Computed values

Ti3Pt2NiGe3 (I-4m2), +1.2% biaxial strain parallel to (001) | PET-OMat-S (machine-learned potential) | mean atomic volume 17 A^3/atom
NaZnHBr2 (Pmmm) | PBEsol+D3(BJ) | direction-averaged hole mass mh (harmonic mean) 0.762 m_0
HfZr2NbO8 (I-4) | MACE-MPA-0 (machine-learned potential) | mean atomic volume 12 A^3/atom
Ca2GdIn2P4 (Pnnm) | PBE+U | magnetic moment per atom 0.8 Bohr magnetons per atom
CaCeCoO4 (Aem2) | DFT-PBEsol (remark: doubtful) | DOS near EF (about ±0.4 eV) 0.809 states/eV per atom | near-EF spin polarization 29.92 %
PtNiSi2 (Pmn2_1), +4.5% biaxial strain parallel to (010) | DFT-PBEsol | DOS near EF (about ±0.2 eV) 0.416 states/eV per atom | strain energy Es 39.94 meV atom⁻¹ | ⟨σ∥⟩ (tension positive) 9.123 GPa
lonsdaleite (C) (P63/mmc) | rSCAN | direction-averaged hole mass mh (harmonic mean) 0.428 m_0 [observed: C (diamond, Fd-3m): hole mass = 1.1 m_e (single crystal, effective mass from Hall data, natural p-type, Hall measurements)]
Nb2CO (R-3m) | SevenNet-l3i5 (machine-learned potential) | formation energy per atom -1.0 eV atom⁻¹
ordered Cd0.25Zn0.75S (P3m1) | SevenNet-0 (machine-learned potential) | mean atomic volume 22 A^3/atom
Li2CoCl4 (Cmmm), +1.5% uniaxial strain along [010] | DFT-PBEsol | magnetic moment per atom 0.4 Bohr magnetons per atom [observed: unstrained Li2CoCl4 (Cmmm): saturation moment per atom = 0.34 μB (powder, in a saturating field, 2.5 K, SQUID magnetisation at 70 kOe)]
HfZr2TaSi4 (Pmm2) | LAK | mean atomic volume 18 A^3/atom
ordered Ta0.5Nb0.5Ge2 (F222) | DFT-r2SCAN | mean atomic volume 16 A^3/atom